WC gives K2NiF4-type Ca2SiO4 in I4/mmm (remark: doubtful: it includes the strain energy of another functional's geometry) an energy of formation of -3.04 eV per atom. Experiment gives Ca2SiO4 (P21/c) a formation enthalpy of -2308 kJ/mol (powder, 298 K, high-temperature oxide melt solution calorimetry).
r2SCAN+rVV10 predicts that AuCu2Al in Pmmm, No. 47 (remark: doubtful: it includes the strain energy of another functional's geometry) has an energy of formation of -0.19 eV per atom.
PET-OMAD-S (machine-learned potential) predicts that TaMoPt2Al4 in Pmmm, No. 47 has an energy of formation of -0.50 eV per atom.
LDA gives Zr2InAlC in P4/mmm an energy of formation of -0.43 eV per atom.
PBEsol gives Ba2AlAsO6 in Fm-3m, No. 225 an energy of formation of -2.42 eV per atom.
PET-OMat-S (machine-learned potential) gives W2IrRh5 in Amm2 an energy of formation of -0.32 eV per atom.
r2SCAN predicts that Rh2Ni3 in Immm, No. 71 has an energy of formation of 0.02 eV per atom.
PBEsol predicts that MnVCo6In4 in C2/m, No. 12 has an energy of formation of 0.06 eV per atom.
LDA gives Pb2CdSeTe2 in Imm2 an energy of formation of -0.36 eV per atom.
HSE06 gives Sr2CaPbTe4 in P2/m, No. 10 an energy of formation of -1.54 eV per atom.
HSE06 gives BaCaZn2Ge2 in P-3m1, No. 164 an energy of formation of -0.56 eV per atom.
HSE06 gives A15 V3Al an energy of formation of -0.20 eV per atom.
r2SCAN gives Ba2LuAgO4 in P4/mmm an energy of formation of -2.69 eV per atom.
HSE06 predicts that HfTa3C4 in Cmmm, No. 65 has an energy of formation of -0.85 eV per atom.
r2SCAN predicts that Mo2NbRu2Cu in P4mm has an energy of formation of 0.10 eV per atom.
PBEsol predicts that Pd2Cu3In in P-62m has an energy of formation of -0.17 eV per atom.
PET-OMat-S (machine-learned potential) gives AgTe2 in C2/c an energy of formation of -0.02 eV per atom.
r2SCAN+D3(BJ)-ATM gives Hf2SnS4Se2 in P-3m1, No. 164 an energy of formation of -1.39 eV per atom.
PBEsol predicts that CuAu in P6/mmm, No. 191 has an energy of formation of 0.13 eV per atom. Measurements on CuAu (phase not stated) find a formation enthalpy of -4.46 kcal/mol, or -0.0967 eV/atom (298.15 K).
PBEsol predicts that Ta2WB4 in Immm, No. 71 has an energy of formation of -0.60 eV per atom.
SevenNet-0 (machine-learned potential) gives Zr2Co2FeNi in C2/m, No. 12 an energy of formation of -0.35 eV per atom.
HSE06 predicts that Au2AgZn in P4/mmm has an energy of formation of -0.17 eV per atom.
PET-OMat-S (machine-learned potential) predicts that CsRbIn2I4 in C2 has an energy of formation of -1.10 eV per atom.
HSE06 predicts that Ga2TaNbO8 in P2, No. 3 has an energy of formation of -2.47 eV per atom.
HSE06 gives CdNbNi2 in P4/mmm, No. 123 an energy of formation of -0.02 eV per atom.
MACE-MPA-0 (machine-learned potential) predicts that BeB2C2 in Pnnm, No. 58 has an energy of formation of 0.02 eV per atom.
HSE06 gives SnPb2CGe2 in I-4m2 an energy of formation of 0.74 eV per atom.
r2SCAN predicts that CuInGe in F-43m has an energy of formation of 0.22 eV per atom.
optB88-vdW gives SnTiSi2O7 in C2, No. 5 an energy of formation of -2.72 eV per atom.
LDA predicts that Ag2In2SSe3 in C2, No. 5 has an energy of formation of -0.40 eV per atom.
r2SCAN gives Hf3NbCN3 in Amm2 an energy of formation of -1.57 eV per atom.
BEEF-vdW predicts that RbCl2 in C2/m, No. 12 has an energy of formation of -1.48 eV per atom.